Simulation summary

We ran AM05 on rock-salt CdO (-2.4% [001] uniaxial strain) (remark: without LO-TO splitting) and found that its highest zone-center phonon is 319 cm-1. Measurements on unstrained CdO (rocksalt, Fm-3m) find a highest zone-centre phonon of 262 cm⁻¹ (infrared measurements).

When tetragonal InGe2Sb in I-42d is calculated with r2SCAN, the density of states within about 0.2 eV of the Fermi level is 0.020 states/eV per atom.

When Na2LiRhCl6 in R3 (+0.8% uniaxial strain along [0001]) is calculated with r2SCAN, the lowest optical phonon at the zone centre (negative if imaginary) is 67.16 cm⁻¹, the mean electronic relative permittivity is 2.933, the long-wavelength refractive index (mean over directions) is 1.712 and the birefringence (extraordinary less ordinary index) is -0.121.

We ran SCAN on monoclinic Zr2NbTiSi4 in Pm and found that its density of states within about 0.2 eV of the Fermi level is 0.414 states/eV per atom.

When Mg5ZnO6 in P-4m2 (at 1.5 GPa) is calculated with AM05, the computed smallest direct gap is 2.595 eV.

When Si2SnGe in Cc (-2% uniaxial strain along [001]) is calculated with r2SCAN, the lowest optical phonon at the zone centre (negative if imaginary) is 78.08 cm⁻¹.

When rhombohedral TiV2MoO6 in R3 is calculated with revTPSS (remark: doubtful: it includes the strain energy of another functional's geometry), the formation energy is -2.3 eV/atom.

We ran PBEsol on monoclinic NiWSe4 in P2/c and found that its formation energy is -0.2 eV/atom.

We ran HSE06 on cubic Y3InN in Pm-3m (biaxially strained by +1.5% in the (001) plane) and found that its density of states within about 0.2 eV of the Fermi level is 0.363 states/eV per atom, its energy relative to the unstrained cell is 6.189 meV/atom and its mean in-plane stress, positive in tension is 2.892 GPa.

We ran PET-MAD-S 1.6 (machine-learned potential) on ZrSi2 in P21/m and found that its volume is 17 Å³/atom. When ZrSi2 (Cmcm) is measured, the volume is 16.71 Å³/atom (diffraction).

When cubic YRhSe in F-43m is calculated with r2SCAN, the density is 7.227 g/cm³, the mean distance to the nearest neighbour is 2.724 Å, the lattice constant a is 6.290 Å and the mean distance from the Se site to its 4 nearest neighbours is 2.724 Å.

When KAgSe in Cmcm is calculated with HSE12s, the computed smallest direct gap is 2.990 eV.